Computed values

GGA-PBE gives rock-salt VN an elastic constant C44 of 124.2 GPa, a Poisson's ratio (Hill average) of 0.286, a longitudinal speed of sound in a polycrystal of 9.225 km/s, a transverse speed of sound in a polycrystal of 5.052 km/s and an elastic Debye temperature of 813.1 K. In experiments on it, the Debye temperature is 527 K (NaCl type, 298 K, diffraction, X-ray Debye-Waller factors). In experiments on VN (Fm-3m), the Poisson's ratio is 0.256 (film, VRH average of measured elastic constants). In experiments on VN (cubic, Fm-3m), the C44 is 138 GPa (epitaxial single-crystal film on MgO(001), 1.2 um thick, SAW velocity directional variation).

GGA-PBE gives Mn3 S2 Se1 (I-4m2) ((001) plane strained biaxially by -2.4%) (remark: not the ground state) a lattice constant a of 3.960 Å, a lattice constant c of 17.75 Å, a density of 3.673 g/cm³, a mean distance to the nearest neighbour of 2.453 Å, a shortest distance from Se to its first shell of neighbours of 2.546 Å and a longest distance from Se to its first shell of neighbours of 2.546 Å.

SevenNet-0 (machine-learned potential) predicts that As1 O1 Sb1 Zn1 (P4/nmm) (under 6 GPa) has a volume of 16.8 Å³/atom.

HSE06@PBE predicts that Ge1 In2 O7 Si1 (Cm) has a calculated smallest direct gap of 4.321 eV.